First-principles data

crystal & space group & theory & result & measured \\
\hline
ordered MgS0.25Se0.5Te0.25 & P3m1, no. 156 & PBEsol & density ρ 3.210 g/cm³; mean NN distance 2.561 Å; lattice parameter a 4.254 Å; lattice parameter c 27.39 Å; Mg-site bond length averaged over the 4 nearest neighbours 2.598 Å & - \\
Bi1 Ga2 La1 O6 & P4/mmm, no. 123 & PBE & density ρ 8.104 g/cm³; mean NN distance 2.114 Å; lattice parameter a 3.912 Å; lattice parameter c 7.811 Å; Bi-site bond length averaged over the 12 nearest neighbours 2.769 Å & - \\
Au2 Lu1 & I4/mmm, no. 139 & PBEsol & density ρ 16.32 g/cm³; mean NN distance 2.929 Å; lattice parameter a 3.620 Å; lattice parameter c 8.833 Å; Lu-site bond length averaged over the 10 nearest neighbours 2.949 Å & a = 3.623, c = 8.875 Å (MoSi2 type) \\
C1 Si1 & P-6m2, no. 187 & r²SCAN & density ρ 3.043 g/cm³; mean NN distance 1.768 Å; lattice parameter a 3.070 Å; lattice parameter c 5.361 Å; C-site bond length averaged over the 4 nearest neighbours 1.831 Å & C1 Si1 (α, P63mc): density = 3.17 g/cm³ (ceramic, sintered with B and Al additions, about 99% dense) \\
Ba & P6_3/mmc, no. 194 & PBEsol & density ρ 3.866 g/cm³; mean NN distance 4.361 Å; lattice parameter a 4.377 Å; lattice parameter c 14.22 Å; Ba-site bond length averaged over the 12 nearest neighbours 4.369 Å & Ba (bcc, Im-3m): density = 3.59 g/cm³ (293 K, X-ray diffraction) \\
ordered Ga0.2Al0.8As0.8P0.2 & R3m, no. 160 & PBEsol & density ρ 3.785 g/cm³; mean NN distance 2.426 Å; lattice parameter a 3.980 Å; lattice parameter c 48.77 Å; P-site bond length averaged over the 4 nearest neighbours 2.401 Å & - \\
bcc Fe & - & PBEsol & density ρ 8.530 g/cm³; mean NN distance 2.417 Å; lattice parameter a 2.791 Å; Fe-site bond length averaged over the 8 nearest neighbours 2.417 Å & density = 7870 kg/m³ (at STP), a = 2.87 Å (298 K) \\
ordered BaZr0.5Ti0.5O3 & Fm-3m, no. 225 & PBE & density ρ 6.029 g/cm³; mean NN distance 2.199 Å; lattice parameter a 8.250 Å; Ba-site bond length averaged over the 12 nearest neighbours 2.917 Å & - \\
Ga3 N4 Sb1 & Pm, no. 6 & PBE & density ρ 6.089 g/cm³; mean NN distance 1.986 Å; lattice parameter a 5.578 Å; lattice constant b 3.240 Å; lattice parameter c 5.862 Å; interaxial angle β in the conventional cell 94.97 ° & - \\
C4 V1 Zr3 & Pm-3m, no. 221 & PBEsol & density ρ 6.538 g/cm³; mean NN distance 2.279 Å; lattice parameter a 4.557 Å; V-site bond length averaged over the 6 nearest neighbours 2.279 Å & - \\
As2 F1 Mg2 Mo1 & P-6m2, no. 187 & PBEsol & density ρ 4.710 g/cm³; mean NN distance 2.220 Å; lattice parameter a 3.486 Å; lattice parameter c 10.50 Å; As-site bond length averaged over the 6 nearest neighbours 2.625 Å & - \\
Ca1 O6 Pb1 Sn2 & P4/mmm, no. 123 & PBEsol & density ρ 7.263 g/cm³; mean NN distance 2.189 Å; lattice parameter a 5.727 Å; lattice parameter c 4.047 Å; Sn-site bond length averaged over the 6 nearest neighbours 2.025 Å & - \\
Co7 Mo3 Nb2 W1 & R3m, no. 160 & PBEsol & density ρ 10.85 g/cm³; mean NN distance 2.466 Å; lattice parameter a 4.730 Å; lattice parameter c 25.35 Å; W-site bond length averaged over the 16 nearest neighbours 2.765 Å & - \\
alpha-TiPd & - & r²SCAN & density ρ 8.275 g/cm³; mean NN distance 2.726 Å; lattice parameter a 4.567 Å; lattice constant b 2.782 Å; lattice parameter c 4.873 Å; smallest separation between any palladium atom and another atom 2.726 Å & a = 4.55 Å (powder, X-ray diffraction, on the paper's own axes) \\
Sc2 Se1 Te2 & R-3m, no. 166 & rev-vdW-DF2 & density ρ 5.230 g/cm³; mean NN distance 2.830 Å; lattice parameter a 3.974 Å; lattice parameter c 29.53 Å; Sc-site bond length averaged over the 6 nearest neighbours 2.837 Å & - \\
O2 Sn1 & C2, no. 5 & PBE & density ρ 2.998 g/cm³; mean NN distance 1.965 Å; lattice parameter a 8.797 Å; lattice constant b 14.27 Å; lattice parameter c 5.815 Å; interaxial angle β in the conventional cell 113.8 ° & O2 Sn1 (P42/mnm): density = 6.99 g/cm³ \\